Within PBEsol, NiCuSi (F-43m) is found to have a bulk modulus K of 160 GPa.

Within PBE, the (100) tetragonal ZrO2 surface (d_slab = 9.0 Å) is found to have an ionization potential of 5.1 eV.

When bulk TiOBr (Pmmn) is measured, the band gap is 2.0 eV (single crystal, transmittance edge). Within r²SCAN+D3(BJ), an atomically thin sheet of TiOBr (Pmmn) (number of layers: 2) is found to have a calculated energy band gap of 0.0 eV.

Within PBEsol, the (110) surface of Sc2GaAlN4 (P4/mmm) (6.5 Å film) is found to have a calculated smallest valence-to-conduction band gap at the same k-point of 0.299 eV.

the (001) Ni3Al4 surface (C2/m) (d_slab = 9.0 Å) was studied in PBEsol (remark: doubtful), where its density of states N(E) averaged over approximately EF ± 0.2 eV equals 0.534 states/eV per atom.

The (001) surface of CoFe (Imma) (4.0 Å film) was studied in PBE, where its magnetic moment per atom equals 2.3 μB/atom.

Within PBE, InGa3Al2As4N2 (Cm) is found to have a volumetric mass density of 5.005 g/cc, an avg. NN distance rNN of 2.168 Å, a lattice parameter along the a axis of 19.72 Å, a b-axis length of 3.761 Å, a length of lattice vector c of 6.313 Å and a β (conventional cell) of 90.18 °.

Experiment gives CuAsS (Pnma) a volume of 19.37 Å³/atom (diffraction). Within SevenNet-l3i5 (machine-learned potential), lautite (CuAsS) is found to have a cell volume per atom of 20 Å³ per atom.

the (001) rocksalt LuN surface (d_slab = 7.1 Å) was studied in PBE, where its avg. NN distance rNN equals 2.295 Å, its geometric slab thickness excluding atomic radii equals 4.600 Å and its minimum nearest-neighbour distance equals 2.290 Å.

As measured, SiO2 (phase not stated) has a mean surface energy of 0.3 J/m². Within SevenNet-0 (machine-learned potential), the (110) surface of orthorhombic tridymite (SiO2) (C2221) (4.4 Å film) is found to have a surface energy σ of 0.5 J/m2.

Bismuth incorporated on the germanium sublattice in GeSi2N4 (Cc) (substituted fraction x = 1/4) was studied in PBEsol, where its net spin magnetic moment per cell equals 0.928 Bohr magnetons and its largest atomic spin magnetic moment equals 0.160 Bohr magnetons.

Within HSEsol, the (11-20) Al2NP surface (P3m1) (d_slab = 3.5 Å) is found to have a calculated energy band gap of 3.5 eV.

Within PBE, PdNiBi2 (P-3m1) is found to have a formation energy of -0.2 eV/atom.

Within PBE, the (010) NbMo5 surface (Cmmm) (d_slab = 6.7 Å) is found to have a density of states N(E) averaged over approximately EF ± 0.2 eV of 0.964 states/eV per atom.

A neutral vacant magnesium site in MgCdSn2O6 (R3) (simulation box of 40 atoms) was studied in PBEsol, where its average nearest-neighbor outward relaxation at the defect site equals 0.120 Å and its maximum host-atom displacement Δr_max equals 0.150 Å.

Within PBE, the (10-10) Li2MgAg4Zn surface (R-3m) (d_slab = 5.3 Å) (remark: doubtful) is found to have a density of states N(E) averaged over approximately EF ± 0.2 eV of 0.423 states/eV per atom.